TiHf2S3Se3, sheet | rev-vdW-DF2 | computed band gap 0.3 eV
anti-Ruddlesden-Popper Ca4Sb2O, +1.6% biaxial strain in (001), no Poisson relaxation | HSE06@PBE | computed band gap 1.7 eV
Ga2PdLi (space group Fm-3m), +2.4% biaxial strain in (001), no Poisson relaxation | GGA-PBEsol | computed band gap 0.0 eV
In2AlP2As (space group P3m1), -3% biaxial strain in the (0001) plane | GW (G0W0@PBE) | computed band gap 1.5 eV
Ge3Si3N8 (space group P-6), P = 20 GPa | HSE06@PBE | computed band gap 5.3 eV
Ga4Ag (space group P-6m2) | r²SCAN | computed band gap 0.0 eV
HgTe (mercuric telluride) (space group P3221) | rSCAN | computed band gap 0.8 eV; vs measured: HgTe (F-43m): band gap = 0 eV (a semimetal, at an unstated temperature)
HfSSe (space group P3m1), uniaxial [0001] strain of -1.5% | rev-vdW-DF2 | computed band gap 0.7 eV
Al8Se7S (space group Cm) | HSE | computed band gap 1.9 eV
SnZrPb2O6 (space group P4/mmm), lattice parameters set to Pb2RuSnO6 values | GGA-PBE | computed band gap 2.6 eV
AgInTe2 (silver indium telluride) (space group P-4m2) | GGA-PBE | computed band gap 0.0 eV; vs measured: AgInTe2 (I-42d): band gap = 0.96 eV
rocksalt rubidium bromide (space group Fm-3m), P = 1 GPa | GW (G0W0@PBE) | computed band gap 6.8 eV; vs measured: RbBr (rock salt, Fm-3m) at ambient pressure: band gap = 7.2 eV (mostly low-temperature values)
TaW2NbSe8 (space group P3m1) | GGA-PBE | computed band gap 0.0 eV
VScCl6 (space group P-31m) | PBE+D3(BJ) | computed band gap 0.0 eV
SrBa2O3 (space group P-3m1) | HSE06@PBE | computed band gap 4.0 eV
Mn3NiLi2O8 (space group R-3m), +1% (0001) biaxial strain | LDA+U (remark: not the ground state) | computed band gap 0.4 eV